CaMnSi2O6 (space group C2/c) by PBE => computed energy gap 2.22 eV
yttrium oxychloride (space group Pmmn) by r²SCAN+D4 => mean atomic volume 21.9 Å³ per atom [expt.: YOCl (P4/nmm): volume = 16.75 Å³/atom (diffraction)]
Ir$_2$O$_5$B (space group C2/c) by PBEsol => volumetric mass density 10.26 g/cm^3, density of states at the Fermi energy 0.49 per eV per atom
Ni$_3$La$_4$ (space group I$\bar{4}$3d) by PBEsol => mean atomic volume 23.6 Å³ per atom
VTl$_3$Se$_4$ (space group I$\bar{4}$3m) by r²SCAN+rVV10 => volumetric mass density 7.05 g/cm^3, E$_{hull}$ (compound itself excluded from the hull) -48 meV/atom, E$_{coh}$ 3.48 eV/atom
LuTlS$_2$ (space group R3m) by r²SCAN+rVV10 => net magnetization 0.00 μB per atom
NbTaBaO$_6$ (space group P$\bar{6}$c2) by r2SCAN => net magnetization 0.00 μB per atom
Al$_3$Co$_8$Mn$_5$ (space group C2/m) by r2SCAN (remark: the magnetic order is undecided) => maximum atomic magnetic moment μ$_{max}$ 3.23 μB, magnetisation μ$_{0M}$ 0.00 T, abs(P(E$_F$)) 0.0 %, energy change from FM to the most stable non-FM ordering -2 meV per magnetic atom
TiLuO$_3$ (space group P6$_3$/mmc) by r2SCAN => computed energy gap 0.00 eV
PtTaSi (space group Pnma) by PBE => enthalpy of formation -0.71 eV/atom
Cu$_2$Ca (space group P6/mmm) by r2SCAN => net magnetization 0.00 μB per atom
LuOI (space group P4/nmm) by PBE => mean atomic volume 25.9 Å³ per atom [expt.: volume = 22.80 Å³/atom (293 K, diffraction)]
Ta$_2$BaKS$_6$ (space group P$\bar{3}$m1) by r2SCAN => net magnetization 0.00 μB per atom
Al$_4$IrBaSi$_2$ (space group P4/mmm) by PBE => volumetric mass density 5.30 g/cm^3, E$_{coh}$ 4.55 eV/atom, density of states at the Fermi energy 0.28 per eV per atom
Ga$_2$Mo (space group Fddd) by r2SCAN => enthalpy of formation -0.10 eV/atom
AuHg$_2$S$_2$F (space group C2) by r²SCAN+D4 => mean atomic volume 22.1 Å³ per atom
KBa2InS4 (space group Ama2) by HSE06 => computed energy gap 3.58 eV
Cr$_2$AlCoO$_6$ (space group R3) by PBE => enthalpy of formation -1.97 eV/atom
sodium cobalt phosphate (space group Aem2) by PBE => volumetric mass density 2.91 g/cm^3, E$_{hull}$ (compound itself excluded from the hull) 24 meV/atom, E$_{coh}$ 4.96 eV/atom
Cr$_3$Li$_2$O$_6$ (space group C2/m) by r2SCAN => mean atomic volume 9.4 Å³ per atom
thallium(I) nitrite (space group C2/c) by r2SCAN => enthalpy of formation -0.40 eV/atom [expt.: TlNO2 (cubic, Pm-3m): formation enthalpy = -142 kJ/mol (298 K)]
RbFe2F6 (space group Imma) by PBE => mean atomic volume 16.3 Å³ per atom [expt.: RbFe2F6 (Pnma): volume = 14.78 Å³/atom (296 K, diffraction)]
AgLiCs$_2$Cl$_4$ (space group I$\bar{4}$2d) by HSE06 => computed energy gap 5.05 eV
CuAc$_2$O$_4$ (space group I4/mmm), double counting: fixed, kelvin: 600 by PBEsol+DMFT at 600 K with a fixed double counting => magnetic-ion contribution to the states at the poorer edge of the DMFT gap (0 if there is no gap or a wide band sets it) 0.0 %
Dy2MgSn2 (space group P4/mbm) by PBE => mean atomic volume 26.5 Å³ per atom
Li3NiMn2O6 (space group C2) by r²SCAN+U => enthalpy of formation -2.01 eV/atom
ScCoC2 (space group Amm2) by r2SCAN => enthalpy of formation -0.35 eV/atom
WAgNaO$_4$ (space group P4$_1$22) by HSE06 => computed energy gap 4.09 eV
CoY$_2$N$_3$ (space group Immm) by r2SCAN (remark: the magnetic order is undecided) => net magnetization 0.34 μB per atom
MnNiNaO$_4$ (space group P2$_1$/m) by r2SCAN => net magnetization 0.29 μB per atom
CuBa$_2$O$_2$Br (space group R3m) by r²SCAN+rVV10 => enthalpy of formation -2.04 eV/atom
RuAsTe (space group P2$_1$/c) by r2SCAN => bulk modulus B$_0$ 131 GPa